HSE06 predicts that chalcopyrite copper gallium telluride (+2% uniaxial deformation along [100]) has a lowest ω_opt(Γ) (< 0 if imaginary) of 57.70 1/cm.

HISS predicts that LaPd4Zn (Cmmm) (-3% biaxial strain in the (100) plane) has a lowest ω_opt(Γ) (< 0 if imaginary) of 51.13 1/cm.

SevenNet-0 (machine-learned potential) gives TiWC2 (R3m) a lowest ω_opt(Γ) (< 0 if imaginary) of 115.0 1/cm.

HSE06 predicts that Cu2Al (Cmmm) (remark: doubtful: it relaxed to a cell whose proportions differ from the given one's by over 8%) has a lowest ω_opt(Γ) (< 0 if imaginary) of 74.71 1/cm.

PET-OMAD-S (machine-learned potential) gives Sn3Si7 (I-4m2) (pressure: 0.5 GPa) a lowest ω_opt(Γ) (< 0 if imaginary) of 31.92 1/cm.

PBEsol predicts that Mo3Al2Cu3 (P-4m2) has a lowest ω_opt(Γ) (< 0 if imaginary) of 107.3 1/cm.

PBEsol predicts that NaAlS2 (P-3m1) has a lowest ω_opt(Γ) (< 0 if imaginary) of 134.3 1/cm, a one-third of the trace of the high-frequency dielectric tensor of 5.361, a mean long-wavelength refractive index of 2.315 and a birefringence Δn (ne − no) of -0.242.

PBEsol gives Fr2Cs3RbH6 (Cm) a lowest ω_opt(Γ) (< 0 if imaginary) of 28.20 1/cm, a one-third of the trace of the high-frequency dielectric tensor of 3.418 and a mean long-wavelength refractive index of 1.849.

PBEsol predicts that NbMo2Pt (P4_2/mmc) has a lowest ω_opt(Γ) (< 0 if imaginary) of 61.08 1/cm.

In the lab, unstrained MgSiP2 (I-42d) shows an electronic permittivity of 7.622 (single crystal, along c, ellipsometry). r²SCAN predicts that chalcopyrite magnesium silicon phosphide (I-42d) (+2.25% [100]/[001] shear strain) has a lowest ω_opt(Γ) (< 0 if imaginary) of 132.5 1/cm, a one-third of the trace of the high-frequency dielectric tensor of 7.725 and a mean long-wavelength refractive index of 2.779.

r2SCAN+D3(BJ) predicts that Sb2Se2Te (R3m) (-2% uniaxial strain along [0001]) has a lowest ω_opt(Γ) (< 0 if imaginary) of 46.52 1/cm.

PET-MAD-S 1.6 (machine-learned potential) gives Y6P3TeSe2 (C2/m) (same cell size and shape as Sc6P3TeSe2) a lowest ω_opt(Γ) (< 0 if imaginary) of 84.63 1/cm.

r²SCAN predicts that Ti3Sn (Pm-3m) has a lowest ω_opt(Γ) (< 0 if imaginary) of 161.4 1/cm.

HSE06 predicts that Hf2W3 (R-3m) (same cell size and shape as Ti2W3) has a lowest ω_opt(Γ) (< 0 if imaginary) of 135.2 1/cm.

r²SCAN predicts that Ag3Y6Al2In (Immm) (same cell size and shape as Mg3Y6Al2In) has a lowest ω_opt(Γ) (< 0 if imaginary) of 29.74 1/cm.

HSE06 predicts that B27 titanium monosilicide has a lowest ω_opt(Γ) (< 0 if imaginary) of 177.0 1/cm.

MACE-MPA-0 (machine-learned potential) gives TaNbInC (P-3m1) a lowest ω_opt(Γ) (< 0 if imaginary) of 50.45 1/cm.

PBEsol predicts that Cs2Ag2SeTe (P-6m2) (same cell size and shape as Rb2Ag2SeTe) has a lowest ω_opt(Γ) (< 0 if imaginary) of 46.83 1/cm.

PBEsol0 predicts that Cs2MoOF5 (I4mm) (-3.6% biaxial strain in the (001) plane) has a lowest ω_opt(Γ) (< 0 if imaginary) of 42.97 1/cm.

PBEsol gives InB3P4 (Cm) a lowest ω_opt(Γ) (< 0 if imaginary) of 57.27 1/cm.

PBEsol gives Hf2AlC (R3m) a lowest ω_opt(Γ) (< 0 if imaginary) of 140.2 1/cm.

PET-MAD-S 1.6+D3(BJ) (machine-learned potential) predicts that HfSn2O6 (P-31m) (+2.4% uniaxial deformation along [0001]) has a lowest ω_opt(Γ) (< 0 if imaginary) of 103.2 1/cm.

rVV10 predicts that Sn3Ge2Te10 (P-3m1) has a lowest ω_opt(Γ) (< 0 if imaginary) of -30.46 1/cm.

r²SCAN predicts that KBiTe2 (R3m) has a lowest ω_opt(Γ) (< 0 if imaginary) of 58.34 1/cm, a Tr(κL)/3 at 300 K of 1.253 W m-1 K-1, a phonon thermal conductivity κph in the plane normal to c at 300 K of 1.394 W m-1 K-1 and an average κL at 300 K (isotopically pure) of 1.259 W m-1 K-1.

HSE06+D3 gives SP2O6F2 (P-3) a lowest ω_opt(Γ) (< 0 if imaginary) of -309.1 1/cm.

rVV10 predicts that tellurium disulfide (R-3m) (biaxial ε∥ = -2%, (0001) plane) has a lowest ω_opt(Γ) (< 0 if imaginary) of 80.47 1/cm.

PBEsol predicts that TiCuAl2 (Imm2) (same cell size and shape as CoCuAl2) has a lowest ω_opt(Γ) (< 0 if imaginary) of 217.7 1/cm.

r²SCAN predicts that VPd7 (I4/mmm) (+2% uniaxial deformation along [110]) has a lowest ω_opt(Γ) (< 0 if imaginary) of 88.72 1/cm.

PET-OMat-S (machine-learned potential) predicts that TiRhAu (C2/c) has a lowest ω_opt(Γ) (< 0 if imaginary) of 63.77 1/cm.

PET-OMat-S (machine-learned potential) predicts that RbBiSe2 (R-3m) has a lowest ω_opt(Γ) (< 0 if imaginary) of 50.17 1/cm, a Tr(κL)/3 at 300 K of 1.155 W m-1 K-1, a phonon thermal conductivity κph in the plane normal to c at 300 K of 1.287 W m-1 K-1, a c-axis lattice thermal conductivity at 300 K of 0.891 W m-1 K-1 and an average κL at 300 K (isotopically pure) of 1.158 W m-1 K-1.

r²SCAN gives zinc-blende ZnS (+1.6% biaxial (110) strain at constant perpendicular cell length) a lowest ω_opt(Γ) (< 0 if imaginary) of 254.9 1/cm.

GFN1-xTB (tight binding) predicts that Al5As4Sb (I-4m2) has a lowest ω_opt(Γ) (< 0 if imaginary) of -35.22 1/cm.